compound & symmetry & system & method & remark & result & experiment \\
\hline
ordered CoNiGe0.5Si1.5 & Pm, #6 & uniaxial [001] strain of +2% & PBEsol & - & atomic volume 12.0 Å^3/atom & - \\
Mn6GaSnC2 & P4/mmm, #123 & - & SevenNet-0 (machine-learned potential) & without LO-TO splitting & highest phonon wavenumber at q = 0 (without LO–TO splitting) 578 cm-1 & - \\
Hf2Ti2CN3 & Pmm2, #25 & - & MACE-MPA-0 (machine-learned potential) & - & min. optical phonon freq. at Γ (imag. as negative) 116.5 cm-1 & - \\
ZrCo2NiGe4 & Pm & on the lattice of ZrPt2NiGe4 & PBE & - & calculated bandgap 0.00 eV & - \\
gallium(II) sulfide (GaS) & P63mc, #186 & - & PBE+D3(BJ) & - & length of lattice vector a 3.591 Å; c 30.82 Å; ρ_calc 3.928 g/cm³; nearest-neighbor distance averaged over all atoms 2.341 Å; shortest S–X distance (X in the first shell) 2.341 Å; maximum distance from S to its first-shell neighbors 2.341 Å & GaS (hexagonal, P63/mmc): density 3.75 g/cm³ \\
HgMgSeTe & R3m & - & MACE-MPA-0 (machine-learned potential) & - & ΔHf -0.64 eV atom⁻¹ & - \\
Ta2Al3C4 & P63/mmc, #194 & - & SevenNet-l3i5 (machine-learned potential) & - & bulk modulus B0 206 GPa & - \\
α-silicon nitride & P31c, #159 & shear strain of +3% between the [11-20] and [0001] directions & GFN1-xTB (tight binding) & - & calculated bandgap 5.07 eV & unstrained Si3N4 (P31c): optical gap 5.6 eV (powder, diffuse reflectance edge) \\
rutile hafnia & P42/mnm, #136 & (001) in-plane biaxial strain of +3% & PET-OMat-S (machine-learned potential) & - & min. optical phonon freq. at Γ (imag. as negative) 97.53 cm-1 & - \\
FeRhO4 & - & sheet & rSCAN & - & calculated bandgap 0.00 eV & - \\
Sc2GaAlS6 & Cm & - & HSEsol & - & calculated bandgap 1.51 eV & - \\
AlB2N3 & Cm, #8 & shear strain of +3.6% between the [010] and [100] directions & rev-vdW-DF2 & - & nearest-neighbor distance averaged over all atoms 1.543 Å; shortest B–X distance (X in the first shell) 1.480 Å; maximum distance from B to its first-shell neighbors 1.493 Å & - \\
Ba3Ge2 & P43212, #96 & - & PET-OMAD-S (machine-learned potential) & - & GH 16.16 GPa; isotropic Young's modulus in the Voigt–Reuss–Hill (VRH) scheme 41.13 GPa; elastic tensor component C11 49.95 GPa; elastic tensor component C12 15.86 GPa; elastic tensor component C13 20.82 GPa; elastic tensor component C33 58.50 GPa & - \\
La2NiSnO6 & P21/c, #14 & ferromagnetic order & PBE & - & atomic volume 13.3 Å^3/atom & - \\
wurtzite ZnSe & P63mc & - & PBE & doubtful & ⟨ε∞⟩ 7.183; polarization-averaged long-wavelength refractive index 2.680 & ZnSe (F-43m): refractive index 2.61 (at 600 nm, CVD material); ZnSe (phase not stated): electronic permittivity 5.9 (optical dielectric constant) \\
RuCo3Si4 & R3 & -3% uniaxial strain along [1-100] & PBEsol & - & DOS within ~0.2 eV of EF 0.604 states/eV per atom; near-EF spin polarization -27.80 %; largest single-site spin moment (m_max) 0.246 μB; strain energy per atom 9.817 meV per atom; σ_uniaxial (tensile > 0) -9.486 GPa & - \\
LaAgOS & P3m1 & - & SevenNet-l3i5+D3(BJ) (machine-learned potential) & - & min. optical phonon freq. at Γ (imag. as negative) 33.58 cm-1 & - \\
ordered GaP0.25As0.25Sb0.5 & I-4, #82 & - & PET-OMat-S (machine-learned potential) & - & ΔHf -0.23 eV atom⁻¹ & - \\
zinc-blende AlP & F-43m & - & HSE06+SOC & - & calculated bandgap 2.29 eV & band gap 2.45 eV (300 K) \\
α-tellurium dioxide & P41212, #92 & (100) in-plane biaxial strain of +3% & PET-OMAD-S (machine-learned potential) & - & strain energy per atom 6.587 meV per atom; mean in-plane stress σ∥ (positive = tensile) 2.335 GPa & - \\
ordered Si0.5Ge0.5 & Pm, #6 & - & PBE & - & atomic volume 22.1 Å^3/atom & - \\
BC2N & Pmm2, #25 & - & MACE-MPA-0 (machine-learned potential) & - & ΔHf -0.21 eV atom⁻¹ & - \\
C7Si5 & Cm, #8 & - & AM05 & - & atomic volume 9.8 Å^3/atom & - \\
dicopper tin trisulfide (Cu2SnS3) & Cm, #8 & Imm2 configuration & r2SCAN & - & ρ_calc 4.739 g/cm³; nearest-neighbor distance averaged over all atoms 2.317 Å & Cu2SnS3 (ZnS type, F-43m): density 4.74 g/cm³ (X-ray) \\
ceria (cerium dioxide) & - & uniaxial [111] strain of +1.5% & PW91 & - & calculated smallest direct gap 2.135 eV & unstrained CeO2 (cubic fluorite, Fm-3m): smallest direct gap 3.27 eV (powder, UV-vis absorption) \\
hafnium germanate (HfGeO4) & P-421m, #113 & - & PBEsol & - & elastic tensor component C13 155.8 GPa; elastic tensor component C33 477.3 GPa; elastic tensor component C44 117.1 GPa; Poisson's ratio (Hill) 0.279; longitudinal sound speed in the polycrystalline material 6.861 km/s; vt (polycrystal) 3.799 km/s & - \\
alpha-quartz silicon dioxide & - & +1.5% (0001) biaxial strain, out-of-plane dimension fixed & PBE & - & nearest-neighbor distance averaged over all atoms 1.637 Å; shortest O–X distance (X in the first shell) 1.637 Å; maximum distance from O to its first-shell neighbors 1.639 Å & - \\
RbInBr4 & P21/c, #14 & - & PBEsol & - & avg. NN distance at the In site (4 neighbors) 2.660 Å & - \\
B1 lead(II) sulfide & - & - & AM05 & - & electron band mass 0.15 m_0 & electron mass 0.16 m_e (halite, density-of-states) \\
Sr5Re5Si6 & Cm & - & r2SCAN & doubtful: it includes the strain energy of another functional's geometry & ΔHf 0.08 eV atom⁻¹ & - \\
LaY & P3m1 & +0.75% shear strain between [1-100] and [11-20] & r2SCAN & doubtful & mean Fermi velocity ⟨vF⟩ 2.296 10⁵ m/s & - \\
AgSnN & P63mc, #186 & - & PET-OMat-S (machine-learned potential) & - & ΔHf 0.40 eV atom⁻¹ & - \\